DFT results

According to r²SCAN, ScAg5As in P4/mmm has a formation energy of 0.03 eV/atom.

In experiments on unstrained CdSiO3 (P21/c), the volume is 12.62 Å³/atom (293 K, diffraction). According to PBEsol, cadmium metasilicate in P2_1/c (-2% uniaxial strain along [010]) has a volume of 12.6 Å³/atom.

At the mBJ level, ZrSnSi2O8 in I-4 shows a mean electron effective mass of 0.62 m_e.

According to PBEsol, Cd3PCl3 in Pm has a hole mass (harmonic mean over directions) of 0.334 m_e, a shear modulus (Hill average) of 7.07 GPa, a Young's modulus (Hill average) of 18.83 GPa, a Poisson's ratio (Hill average) of 0.332 and a longitudinal speed of sound in a polycrystal of 2.744 km/s.

At the PET-OMAD-S+D3(BJ) (machine-learned potential) level, antimony selenobromide in P6_3mc shows a volume of 27.4 Å³/atom.

At the SCAN+rVV10 level, ZrV3S5Te3 in P3m1 shows a computed band gap of 0.00 eV.

At the rigid-ion Morse (force field) level, LiNbO3-type zinc metatitanate in R3c (+3.6% uniaxial strain along [0001]) shows a volume of 10.3 Å³/atom.

According to optB88-vdW, C8H6Te2 in P21/c (remark: doubtful) has a mean electron effective mass of 2.46 m_e.

According to r2SCAN+D3(BJ)-ATM, C16H12N8Te2 in P-1 has a computed band gap of 2.03 eV.

According to PBEsol, KSnS2 in R-3m has an elastic constant C13 of 30.06 GPa, an elastic constant C33 of 71.60 GPa, an elastic constant C44 of 25.29 GPa, a Poisson's ratio (Hill average) of 0.323, a longitudinal speed of sound in a polycrystal of 4.071 km/s and a transverse speed of sound in a polycrystal of 2.083 km/s.

At the DD-r2SCANH level, Mg2SeS in P-4m2 shows a computed band gap of 4.73 eV.

At the r²SCAN level, Ti5WRe4 in P4/mmm (at 4 GPa) shows a lattice constant a of 3.090 Å, a lattice constant c of 15.58 Å, a density of 13.04 g/cm³, a mean distance to the nearest neighbour of 2.671 Å and a mean distance from the Re site to its 8 nearest neighbours of 2.671 Å.

At the r2SCAN+D3(BJ) level, SnGeSSe3 in P21/m (+4.5% biaxial strain in the (100) plane, other dimensions held) shows an energy relative to the unstrained cell of 42.95 meV/atom and a mean in-plane stress, positive in tension of 5.860 GPa.

According to optB88-vdW, Ca3Nb2O8 in R-3m has a mean electron effective mass of 0.48 m_e.

According to r2SCAN+D3(BJ), octafluoronaphthalene (C10F8) (at 0.5 GPa) has a lattice constant a of 8.723 Å, a lattice constant b of 6.096 Å, a lattice constant c of 8.550 Å, a density of 2.177 g/cm³, a mean distance to the nearest neighbour of 1.339 Å and a shortest distance from C to its first shell of neighbours of 1.324 Å.

According to TASK, vanadyl arsenate in P4/nmm has an onset of strong absorption (10 per μm) of 3.414 eV, a reflectance at 589 nm of 13.05 %, a refractive index at 589 nm of 2.131, an extinction coefficient at 589 nm of 0.000, a refractive index at 193 nm of 2.584 and an extinction coefficient at 193 nm of 1.079.

At the rev-vdW-DF2 level, Sn3Ge5Se8 in P1 shows a hole mass (harmonic mean over directions) of 0.398 m_e and an energy relative to the Cm order with 75% unlike pairs of -0.214 meV/atom.

According to PBEsol, calcium iodide in Pnma has a mean electron effective mass of 0.74 m_e.

At the rev-vdW-DF2 level, NiAl5 in P-3m1 shows a density of states within about 0.2 eV of the Fermi level of 0.395 states/eV per atom.

At the PBEsol+DMFT level, LaNi in Cmcm shows a largest lasting moment of a d shell in the paramagnet of 0.038 μB, a largest instantaneous moment of a d shell of 1.008 μB and a mass enhancement of the quasiparticles of 1.131.

According to PBEsol, SnSiGeO6 in P1 (+2.4% biaxial strain in the (010) plane) has a mean electron effective mass of 0.47 m_e.

At the r²SCAN level, B2AsBi in R3m (-1% uniaxial strain along [11-20]) shows a volume of 17.0 Å³/atom.

At the PBEsol+D3 level, C4H5IN2O in P-1 (at 8 GPa) (remark: doubtful) shows a mean electron effective mass of 1.74 m_e.

As measured, unstrained Nd2Zr2O7 (pyrochlore, Fd-3m) has an ordered moment of 1.15 μB (for Nd, neutron powder diffraction). According to HSE06, neodymium zirconate in C2/m (on the lattice of Gd2Zr2O7) has a largest spin moment on one atom of 2.819 μB.